DFT-PBEsol run on orthorhombic Sr₅Pd₂Sn (No. 69), neutral interstitial Sn (Snᵢ), 32 atoms per supercell, pure elements as reference (remark: doubtful: a label or description may not fit the structure that was computed) finished: formation energy = -0.28 eV
DFT (LDA) run on ZrNbTe4 (C2/m), sheet, 1 layer finished: work function = 4.90 eV
SCAN+rVV10 run on monoclinic distrontium silicate, Hf substituting for Sr (Hf_Sr) (8-fold site), 1/8 substitution (remark: doubtful: it includes the strain energy of another functional's geometry) finished: substitution energy = 4.76 eV
DFT-PBEsol run on cubic Fr₂PdBr₆ (No. 225) finished: computed widest gap near the Fermi level = 0.730 eV, computed gap between filled and empty levels = 0.730 eV
DFT-r2SCAN run on orthorhombic BaSrGa₄O₈ (No. 44), Pb substituting for Ga (Pb_Ga), 1/8 substitution finished: net spin moment of the cell = 1 μB, largest spin moment on one atom = 0.222 μB
DFT-PBEsol run on monoclinic AlB₅N₆ (No. 5), (100) facet, 4.0-Å-thick slab finished: surface energy = 2.72 J/m²
DFT-HSE06 run on U2N2S (P-3m1) finished: largest spin moment on one atom = 1.503 μB; vs experiment: ordered moment 1.4 μB (for U, 4 K, neutron diffraction)
OFR2 run on tetragonal Ru₂CoNi₂Al₅ (No. 99), neutral Ni vacancy (V_Ni) (14-fold site), calculated in a cell of 40 atoms finished: density of states within about 0.4 eV of the Fermi level = 0.454 states/eV per atom
DFT-HSE06 run on monoclinic SrCF (No. 12), (010) facet, 8.1-Å-thick slab finished: electron affinity = 0.92 eV
DFT-HSE06 run on Y₂ScRh₃, (010) surface slab, slab thickness ca. 14 Å, Miller indices {110} in the underlying cubic lattice, Co substitution at the outermost Rh positions finished: work function = 3.13 eV
DFT-PBEsol run on tetragonal Co₂NiAl (No. 119), (100) facet, 7.3-Å-thick slab finished: density of states within about 0.2 eV of the Fermi level = 1.136 states/eV per atom, spin polarisation near the Fermi level = -59.32 %, largest spin moment on one atom = 1.731 μB
DFT-r2SCAN run on Rh₄Pt₅, (110) surface slab, ~12 Å thick ({100} of the parent cubic lattice) finished: work function = 5.50 eV